DFT results

formula	symmetry	system	functional	remark	calculated E_g [eV]	lab value
Ba2CaWO6	I4/m	-	GGA-PBEsol	-	2.82	band gap = 3.6 eV (powder, diffuse reflectance)
Ag2In2GeS6	Cc	+1.12% shear strain between [010] and [001]	RPBE	-	0.99	unstrained Ag2In2GeS6 (Cc): optical gap = 2.0 eV (single crystal, 200 K)
ordered MgSe0.25Te0.75	P-4m2	(100) in-plane biaxial strain of +1.5%, no out-of-plane cell relaxation	HSE06@PBE	-	2.84	-
Ti2VSnSe8	P-3m1	-	vdW-DF-cx	-	0.00	-
Si3Ge2Sn	P3m1	+3.6% biaxial strain parallel to (0001)	PBEsol0	-	0.82	-
K2Cd3Te4	P-43m	at 1 GPa	GGA-PBEsol	-	0.86	K2Cd3Te4 (phase not stated) at ambient pressure: band gap = 2.26 eV
SnSiO4	C2	+2% uniaxial strain along [100]	HSE06@PBE	-	4.65	-
ordered Cd0.25Zn0.75Se	P3m1	-	HSE06@PBE	-	1.83	Cd0.25Zn0.75Se (alloy, F-43m): band gap = 2.46 eV (film, 15 K, photoluminescence)
CdHgZnS3	P3m1	-3.6% biaxial strain parallel to (0001)	r²SCAN	-	0.70	-
Sn3S4Se2	-	isolated sheet	GLLB-SC	-	1.88	-
TiSn2Se6	-	isolated sheet	HSE	doubtful: the result may owe much to the strain of another method's geometry	0.36	-
ZrTaC2	R-3m	shear strain of +2.4% between the [0001] and [1-100] directions	GGA-PBE	-	0.00	-
ordered Hf0.5Zr0.25Ti0.25O2	P2	-0.8% uniaxial strain parallel to [001]	HSE	-	4.49	-
Bi5Sb3Se12	Pm	-	HSE06@PBE	-	1.39	-
B1 LiCl	-	+2% biaxial strain parallel to (111)	GW (G₀W₀@LDA)	-	8.92	unstrained LiCl (Fm-3m): band gap = 9.33 eV
ordered Cd0.75Zn0.25Te0.5Se0.5	Pm	-	HSE	-	1.38	-
ordered Ge0.875Si0.125	P3m1	-	r²SCAN	-	0.38	-
Y3In2Al2GaN8	Cm	+1.2% uniaxial strain parallel to [100]	PBE0+D3(BJ)	-	2.97	-
Y2O3	R-3c	-	HSE	-	6.08	Y2O3 (Ia-3): band gap = 5.7 eV
Ca3MnO4	C2/m	-	GGA-PBEsol	-	1.01	-
Fe2CoNi	Imm2	-	DFT-LDA	-	0.00	-
W2S3Se	Cm	-	HSE06@PBE	-	1.34	-
ordered Sc0.75In0.25N	C2/m	-	r²SCAN	-	1.37	-
BaLaCo2O6	P4/mmm	-	GGA-PBEsol	-	0.00	-